DFT results

monoclinic Al4 Ge1 N6 Zn1 (#8), As_{N} center (site 4 of 4), 1 in every 18 substituted by r2SCANh -> calculated widest gap in the density of states around E_F 3.070 eV, calculated energy separation between the highest filled and lowest empty states 3.070 eV
rhombohedral Cl6 In2 Rb1 Sc1 (#146) by HSE -> calculated widest gap in the density of states around E_F 3.877 eV, calculated energy separation between the highest filled and lowest empty states 3.877 eV
rhombohedral Hg1 S2 Zn1 (#160), Hg_{Zn}× center, 28-atom supercell by GW (G₀W₀@r2SCAN) -> calculated widest gap in the density of states around E_F 0.846 eV, calculated energy separation between the highest filled and lowest empty states 0.846 eV
monoclinic Na2 Ni1 O4 Pb1 (#10), F_{O} center (next to 3 Na, 2 Ni and 1 Pb), 6.25% F-doped by HSEsol -> calculated widest gap in the density of states around E_F 0.841 eV, calculated energy separation between the highest filled and lowest empty states 0.355 eV, total magnetic moment per cell 9 μB, maximum site-projected spin moment 1.706 μB
tetragonal Al1 Cu2 Ga1 S4 (#121) by r2SCAN+D4 -> calculated widest gap in the density of states around E_F 1.367 eV, calculated energy separation between the highest filled and lowest empty states 1.367 eV
tetragonal Be2 P4 Si1 Sn1 (#82) by HSE -> calculated widest gap in the density of states around E_F 1.635 eV, calculated energy separation between the highest filled and lowest empty states 1.635 eV
rhombohedral As2 B7 P3 Sb2 (#160) by HSE -> calculated widest gap in the density of states around E_F 0.747 eV, calculated energy separation between the highest filled and lowest empty states 0.747 eV
trigonal As1 In6 N4 P1 (#156), P_{In}× center (site 2 of 6), 36-atom supercell by PBE0 (remark: doubtful) -> calculated widest gap in the density of states around E_F 0.651 eV, calculated energy separation between the highest filled and lowest empty states 0.651 eV, total magnetic moment per cell 0.000 μB
MgZn4O5 (Immm), Ni substituting for Zn (site 2 of 2), 1 in 20 by GW (G₀W₀@r2SCAN) -> calculated widest gap in the density of states around E_F 3.139 eV, calculated energy separation between the highest filled and lowest empty states 3.139 eV [lab value: Mg0.2Zn0.8O (wurtzite, P63mc): band gap 3.58 eV (film, 300 K, UV-Vis transmittance and reflectance)]
monoclinic lanthanum diselenide (#12), As_{Se} center (4-fold site), 1 in every 20 substituted by GGA-PBEsol -> calculated widest gap in the density of states around E_F 0.296 eV, calculated energy separation between the highest filled and lowest empty states 0.000 eV [lab value: LaSe2 (P21/c): band gap 1.06 eV (film, optical transmission)]
rhombohedral Ca1 Mn2 O6 Sn1 (#146) by HSE (remark: doubtful) -> calculated widest gap in the density of states around E_F 2.118 eV
rhombohedral Cd3 O7 Zn4 (#160) by HSE -> calculated widest gap in the density of states around E_F 1.254 eV, calculated energy separation between the highest filled and lowest empty states 1.254 eV
orthorhombic scandium(III) sulfide (#70), I_{S} center (site 2 of 2), 1 in every 24 substituted by HSE -> calculated widest gap in the density of states around E_F 1.950 eV, calculated energy separation between the highest filled and lowest empty states 0.000 eV [lab value: undoped Sc2S3 (Fddd): band gap 2.53 eV (powder, diffuse reflection spectroscopy)]
Sc2C3N6 (R-3c) by GGA-PBEsol -> calculated widest gap in the density of states around E_F 3.258 eV, calculated energy separation between the highest filled and lowest empty states 3.258 eV
orthorhombic In1 N4 Sc1 Y2 (#25), As_{N} center (next to 3 In, 2 Sc and 1 Y), 1 in every 16 substituted by HSE -> calculated widest gap in the density of states around E_F 1.139 eV, calculated energy separation between the highest filled and lowest empty states 1.139 eV
HNiOCl (Cm), Au substituting for Ni, 1 in 9 by HISS (remark: doubtful) -> calculated widest gap in the density of states around E_F 2.893 eV
rhombohedral zinc germanium nitride (#160) by PBE0 -> calculated widest gap in the density of states around E_F 1.244 eV, calculated energy separation between the highest filled and lowest empty states 1.244 eV [lab value: ZnGeN2 (orthorhombic, Pna21): band gap 3.3 eV (direct)]
Al1 Ga1 Se3, V_{Se}× center (next to 2 Al and 1 Ga) in a sheet, 60-atom supercell by HSE -> calculated widest gap in the density of states around E_F 2.188 eV, calculated energy separation between the highest filled and lowest empty states 2.188 eV
triclinic CaSi2O5, Fe_{Si} center (site 5 of 5), 1 in every 8 substituted by DD-RSH-CAM (remark: doubtful) -> calculated widest gap in the density of states around E_F 4.220 eV
HfGe3Si2N8 (C2/m), As substituting for N (next to 1 Ge, 1 Hf and 2 Si), 1 in 16 by N12-SX -> calculated widest gap in the density of states around E_F 1.603 eV, calculated energy separation between the highest filled and lowest empty states 1.603 eV
stannite-type Cu2ZnSiTe4, Ge_{Cu} center, 1 in every 10 substituted by HSE -> calculated widest gap in the density of states around E_F 0.814 eV, calculated energy separation between the highest filled and lowest empty states 0.000 eV [lab value: undoped Cu2ZnSiTe4 (tetragonal, I-42m): band gap 1.47 eV]
tetragonal Al1 Cu2 Ga1 Se4 (#121) by CAM-B3LYP -> calculated widest gap in the density of states around E_F 3.977 eV, calculated energy separation between the highest filled and lowest empty states 3.977 eV [lab value: CuAl0.5Ga0.5Se2 (alloy): band gap 2.21 eV (single crystal, 10 K, from A exciton series, wavelength-modulated reflectivity)]
Al1 Na1 P2 Se6, As_{P} center in a sheet, 12.5% As-doped by HISS -> calculated widest gap in the density of states around E_F 3.546 eV, calculated energy separation between the highest filled and lowest empty states 3.546 eV
monoclinic O8 Ta2 Zn3 (#15), Ca_{Zn} center (site 2 of 2), 1 in every 6 substituted by HISS -> calculated widest gap in the density of states around E_F 6.252 eV, calculated energy separation between the highest filled and lowest empty states 6.252 eV [lab value: undoped O8 Ta2 Zn3 (C2/c): band gap 4.5 eV (powder, UV-Vis diffuse reflectance)]
tetragonal potassium tetrafluoropalladate(II) (#123) by DD-r2SCANH -> calculated widest gap in the density of states around E_F 7.453 eV, calculated energy separation between the highest filled and lowest empty states 7.453 eV
monoclinic silica (#12), P_{Si} center (site 1 of 3), 1 in every 12 substituted by AM05 -> calculated widest gap in the density of states around E_F 4.007 eV, calculated energy separation between the highest filled and lowest empty states 1.214 eV [lab value: undoped SiO2 (amorphous, fused silica): band gap 9.0 eV (298 K)]
Pt2S3Se, P substituting for S (site 3 of 3) in a sheet, 1 in 18 by r2SCAN+D3(BJ) -> calculated widest gap in the density of states around E_F 1.247 eV, calculated energy separation between the highest filled and lowest empty states 0.000 eV
Al4AsSb3 (P3m1) by HSE -> calculated widest gap in the density of states around E_F 1.003 eV, calculated energy separation between the highest filled and lowest empty states 1.003 eV
Ga4P2AsSb (Pm), Sn substituting for As, 1 in 4 by HSE -> calculated widest gap in the density of states around E_F 0.309 eV, calculated energy separation between the highest filled and lowest empty states 0.000 eV
monoclinic Ge4 S1 Se3 (#6) by mBJ -> calculated widest gap in the density of states around E_F 1.270 eV, calculated energy separation between the highest filled and lowest empty states 1.270 eV [lab value: GeS0.25Se0.75 (alloy, Pnma): band gap 1.27 eV (nanostructure, diffuse reflectance)]
TiSn3SSe7 (P3m1) by HSEsol -> calculated widest gap in the density of states around E_F 0.706 eV, calculated energy separation between the highest filled and lowest empty states 0.706 eV
cubic hafnium disulfide (#227), V_{Hf}× center, 24-atom supercell by HSE (remark: doubtful: the cell, or its vacuum, may be too small for this result) -> calculated widest gap in the density of states around E_F 1.842 eV, calculated energy separation between the highest filled and lowest empty states 1.842 eV [lab value: undoped HfS2 (P-3m1): band gap 2.06 eV (20 K, transmittance and thermoreflectance)]